compound; symmetry; system; theory; remark; result; lab value
Cu; -; -; PW91; -; bulk elastic modulus 138 GPa; bulk modulus 140 GPa (293 K, soft)
Ge2SbS2I3; Cmcm; -; rev-vdW-DF2; -; formation energy per atom -0.46 eV/atom; -
SnSiO3; P2/c; -; PBEsol0; -; calculated bandgap energy 4.07 eV; -
TiMoN2; P-6m2; -; PET-OMat-S (machine-learned potential); -; lowest Γ-point phonon frequency excluding acoustic modes (imaginary reported as negative) 238.1 1/cm; -
Sc2RuBiO6; R3; -1.5% biaxial strain in the (0001) plane; GGA-PBEsol; -; "density of states N(E) averaged over approximately E_F ± 0.2 eV 0.469 states/eV per atom; spin polarization near the Fermi level -96.60 %; maximum site-projected spin moment 0.805 μ_B"; -
Pb2SSe; -; freestanding sheet; HSEsol; doubtful; conduction band minimum below the vacuum level 2.97 eV; -
WMoSi4; C2/m; -; GGA-PBE; doubtful: it includes the strain energy of another functional's geometry; formation energy per atom -0.40 eV/atom; -
cubic perovskite BaTiO3; -; under uniaxial strain of +1% in the [110] direction, other dimensions fixed; GGA-PBEsol; -; CBM effective mass 0.58 m0; BaTiO3 (P4mm): electron mass 6.5 m_e (n-type)
In7GaTeSe7; P3m1; -; PET-MAD-S 1.6+D3(BJ) (machine-learned potential); -; elastic stiffness coefficient c44 9.43 GPa; -
AlInGa2Sb4; Pm; +0.8% (001) biaxial strain; GGA-PBE; doubtful: the k-mesh, or the interpolation on it, may be too coarse; volume per atom 32.0 Å³ per atom; -
Mo2CrN3; R-3; -; MACE-MPA-0 (machine-learned potential); -; volume per atom 9.5 Å³ per atom; -
AuCu3-type YSn3; Pm-3m; uniaxial [111] strain of -1.2%; CHGNet 0.3.0 (machine-learned potential); -; volume per atom 26.2 Å³ per atom; -
Li2TiO3; Immm; -; GGA-PBE; -; volume per atom 8.8 Å³ per atom; Li2TiO3 (C2/c): volume 8.86 Å³/atom (diffraction)
In2PAs; P-4m2; -1% biaxial strain in the (100) plane; DFT-LDA; -; volume per atom 25.8 Å³ per atom; -
BaCaRe2H18; P-3m1; under uniaxial strain of +3.6% in the [0001] direction, other dimensions fixed; HSE; -; calculated bandgap energy 4.74 eV; -
MnCrTi2O6; R3; -; vdW-DF2; -; magnetic moment per atom 0.70 μB/atom; -